CsPdFeF₅ [Imma] | PBE+U | largest spin moment on one atom: 3.790 μB
BeSO₄ [F4̄3m] | HSE06 | theoretical band gap: 7.8 eV
Ba₂SrTi₃O₉ [Pmm2], -1% uniaxial strain along [010] | MACE-MPA-0 (machine-learned potential) (remark: without LO-TO splitting) | top optical phonon: 775 cm-1
ReSeTe [P6̄m2] | r2SCAN+rVV10 | density of states within about 0.2 eV of the Fermi level: 0.659 states/eV per atom | spin polarisation near the Fermi level: 32.01 % | largest spin moment on one atom: 0.922 μB
MgCd2ZnS4 [Pm], +1.2% biaxial strain in the (001) plane | PBEsol | hole mass (harmonic mean over directions): 0.456 m_e | energy relative to the unstrained cell: 1.833 meV/atom | mean in-plane stress, positive in tension: 1.078 GPa
CoFe [P-3m1], -0.5% biaxial strain in the (10-10) plane | EAM (force field) | energy relative to the unstrained cell: 0.350 meV/atom | mean in-plane stress, positive in tension: -1.101 GPa
Ge₂SiC [Cm], +4.5% uniaxial strain along [001] | GFN1-xTB (tight binding) | density of states within about 0.2 eV of the Fermi level: 0.089 states/eV per atom | energy relative to the unstrained cell: 16.09 meV/atom | uniaxial stress, positive in tension: 6.283 GPa
CuAl₂Se₄ [Fd3̄m] | PBE (remark: doubtful) | density of states within about 0.4 eV of the Fermi level: 0.479 states/eV per atom
Na₂LiTe₃ [Cmcm] | PBEsol+D3(BJ) | volume: 27 Å³/atom
HfZr₂Nb₂N₅ [Immm], +3% biaxial strain in the (001) plane, other dimensions held | PET-OMat-S (machine-learned potential) | energy relative to the unstrained cell: 35.66 meV/atom | mean in-plane stress, positive in tension: 15.49 GPa
Hg₃Pb₂SiCl₁₈, nanosheet | PBEsol | theoretical band gap: 1.3 eV
MnFe₂Pt₄Ni₅ [Pmmm] | SevenNet-l3i5 (machine-learned potential) | energy of formation: -0.2 eV/atom
ordered In₀.₅Ga₀.₅N [P3m1] | PET-MAD-S 1.6 (machine-learned potential) | shear modulus (Hill average): 73.84 GPa | Young's modulus (Hill average): 191.7 GPa | elastic constant C11: 257.1 GPa | elastic constant C12: 111.8 GPa | elastic constant C13: 93.52 GPa | elastic constant C33: 316.8 GPa
FeZnAsCl [Cm] | LDA | largest spin moment on one atom: 3.172 μB
LaYAl2O6 [R32] | PBE | lowest optical phonon at the zone centre (negative if imaginary): -83.76 cm⁻¹ | mean electronic relative permittivity: 4.462 | long-wavelength refractive index (mean over directions): 2.112 | birefringence (extraordinary less ordinary index): -0.036
Ca₂TiSiO₆ [P4/mmm], -0.75% uniaxial strain along [001] | rigid-ion Morse (force field) | volume: 10 Å³/atom; vs experiment: unstrained Ca2TiSiO6 (Fm-3m): volume = 10.17 Å³/atom (diffraction)
NaLiMg2F6 [Amm2], at 10 GPa | HSE06@PBE | theoretical band gap: 10.2 eV
AlB2-type LuB₂, -1.5% biaxial strain in the (0001) plane | r2SCAN | lattice constant a: 3.188 Å | lattice constant c: 3.723 Å | density: 9.965 g/cm³ | mean distance to the nearest neighbour: 2.099 Å | shortest distance from B to its first shell of neighbours: 1.840 Å | longest distance from B to its first shell of neighbours: 1.840 Å; vs experiment: unstrained LuB2 (AlB2 type, P6/mmm): density = 9.76 g/cm³ (calculated from lattice constants); unstrained LuB2 (hexagonal, P6/mmm): a = 3.246, c = 3.704 Å
Mg₅Zn₂O₇ [C2/m], +4.5% uniaxial strain along [010] | PBEsol | theoretical smallest direct gap: 3.414 eV
rutile SnO₂, +2.4% biaxial strain in the (110) plane | PET-MAD-S 1.6 (machine-learned potential) | energy relative to the unstrained cell: 21.21 meV/atom | mean in-plane stress, positive in tension: 11.23 GPa
CaCdC₂O₆ [R3̄] | PBE0@PBE | theoretical smallest direct gap: 7.161 eV
TaW [Cmme], +0.5% biaxial strain in the (100) plane | PBEsol | theoretical band gap: 0.0 eV
Fe₅Pd₅B₂ [F4̄3m] | PBE | lattice constant a: 10.61 Å
CuRuRhNiAl₄ [Pmm2] | PBEsol | volume: 13 Å³/atom
hexagonal MoTe₂, +2% biaxial strain in the (0001) plane | r2SCAN+rVV10 | energy relative to the unstrained cell: 9.211 meV/atom | mean in-plane stress, positive in tension: 2.898 GPa
InTe-II, -1.2% biaxial strain in the (001) plane | PBE+D3(BJ) | density of states within about 0.2 eV of the Fermi level: 0.450 states/eV per atom | mean Fermi velocity: 10.04 10⁵ m/s | energy relative to the unstrained cell: 3.099 meV/atom | mean in-plane stress, positive in tension: -1.249 GPa
Ba₂ZrTe₄ [I4/mmm] | PBE | volume: 39 Å³/atom
ordered CrZr₀.₅Ti₀.₅N₂ [Pmm2], +1% uniaxial strain along [010] | PBEsol | volume: 10 Å³/atom
K3Sb [P63/mmc] | GW (G₀W₀@PBEsol) | theoretical smallest direct gap: 0.750 eV; vs experiment: band gap = 1.1 eV (hexagonal, n-type photocathode)
PdCuAl2 [P-3m1] | PBEsol (remark: without LO-TO splitting) | top optical phonon: 276 cm-1
ordered W₀.₅Mo₀.₅S₁.₂₅Se₀.₇₅, nanosheet | LDA | mean electron mass: 0.41 m_e
ordered Ge₀.₂₅Si₀.₇₅O₂ [C2], +3% biaxial strain in the (001) plane | HSE06@PBE | theoretical band gap: 6.3 eV